[r2SCAN] triclinic In14HgGe6S28 (010) surface (P-1, No. 2): surface energy σ = 0.3 J/m^2
[r2SCAN] tetragonal AgPd2 (I4/mmm, No. 139): B_0 = 154 GPa
[r2SCAN] MnTiW4Se12 (P-6): B_0 = 33 GPa
[r2SCAN] orthorhombic GaLa3N (100) surface (Imma, No. 74): surface energy σ = 0.9 J/m^2
[r2SCAN] tetragonal Cd2FeTi2 (I4/mmm, No. 139): volume = 17 Å³ per atom
[HSE06] β-TeO2: calculated direct gap E_g^dir = 3.42 eV; vs experiment: optical gap = 3.7 eV (optical absorption)
[r2SCAN] monoclinic Th2As3S (001) surface (P21/m, No. 11) (remark: on (001), O next to Th, H to As and Th): dissociation barrier of adsorbed H2O (r2SCAN) = 0.75 eV, TS energy for H2O bond scission calculated with the r2SCAN meta-GGA = -0.09 eV
[HSE06] hexagonal In2Se (P63/mmc, No. 194): calculated band gap = 0.0 eV
[r2SCAN+U] monoclinic V2Ni9O12 (C2/m, No. 12): net magnetization = 0.3 μ_B/atom
[r2SCAN] monoclinic Zn24Ir24B (Pm, No. 6): heat of formation = -0.2 eV atom⁻¹
[HSE06] monoclinic GeS2O8 (P21/c, No. 14): volume = 12 Å³ per atom
[r2SCAN] rhombohedral CaCO3 (R3m, No. 160): B_0 = 67 GPa; vs experiment: CaCO3 (calcite, R-3c): bulk modulus = 74 GPa
[r2SCANh] triclinic Al4BeMgAgLi3Se2S8 (P1, No. 1): volume = 20 Å³ per atom
[HSE06] monoclinic AlGa3O6 (P21/m, No. 11), carriers: electrons: smallest principal electron effective mass (HSE06) = 0.30 m_e, m_e* (HSE06, heaviest direction) = 0.35 m_e, n-type DOS effective mass m_d* at the HSE06 level = 0.32 m_e, assured m*_DOS,e (HSE06) = 0.32 m_e, HSE06 Fermi surface complexity factor for electrons = 1, assured HSE06 conduction-band complexity factor = 1
[HSE06+D3] antiferroelectric orthorhombic NbNaO3 (Pbcm, No. 57): volume = 11 Å³ per atom; vs experiment: volume = 11.92 Å³/atom (diffraction)
[HSE06] triclinic Ca3P2O8 (P-1, No. 2): calculated band gap = 7.0 eV
[r2SCAN] monoclinic AlCo3Si5 (11-2) surface (C2/c, No. 15), no spin: electron work function = 5.0 eV
[HSE06] monoclinic Cd2HgS3 (Cc, No. 9): calculated direct gap E_g^dir = 1.52 eV
[the study of a defect (r2SCAN+rVV10, against HSE06's band edges)] monoclinic Sn3Sc2Cl12 (Pm, No. 6), In at the Sn position (In_Sn): dopant defect formation energy with E_F at the centre of the gap = 0.12 eV
[the single-layer tool (HSE06, on r2SCAN+rVV10's structure)] tetragonal Bi3O2Se3 (I4/mmm, No. 139): E_g (HSE06, freestanding monolayer) = 1.18 eV
[r2SCAN] hexagonal WN2 (P-6m2, No. 187): G = 241 GPa, elastic modulus = 597 GPa
[r2SCAN] KGaTe2 (I4/mcm): volume = 33 Å³ per atom
[r2SCAN] tetragonal Sc2AsS (P4/nmm, No. 129): B_0 = 97 GPa
[r2SCAN] trigonal InLiN (P-3m1, No. 164): ρ = 5.67 g cm⁻³, signed distance to the hull of all other phases (positive above) = -32 meV/atom, cohesive energy = 3.28 eV atom⁻¹
[r2SCAN] Au7Al4S10 (Ibam): net magnetization = 0.0 μ_B/atom
[r2SCAN] YSnNbO6 (P21/c): ρ = 5.92 g cm⁻³, cohesive energy = 6.31 eV atom⁻¹
[r2SCAN] Ca2SiS4 (Fd-3m): ρ = 2.50 g cm⁻³, signed distance to the hull of all other phases (positive above) = 195 meV/atom, cohesive energy = 4.53 eV atom⁻¹
[r2SCAN+rVV10] hexagonal BiPdLi (10-10) surface (P63/mmc, No. 194): electron work function = 3.0 eV
[r2SCAN] Sc4AlN2Cl (P63/mmc): G = 77 GPa, elastic modulus = 185 GPa
[r2SCAN] RbTa8C4Se8 (R3m): volume = 21 Å³ per atom
[r2SCAN] triclinic TcAl7Ag8F32 (P-1, No. 2): calculated band gap = 0.7 eV
[r2SCAN] orthorhombic Au3CuPa2 (Fmmm, No. 69) (remark: the magnetic order is undecided): largest atomic magnetic moment = 0.84 Bohr magnetons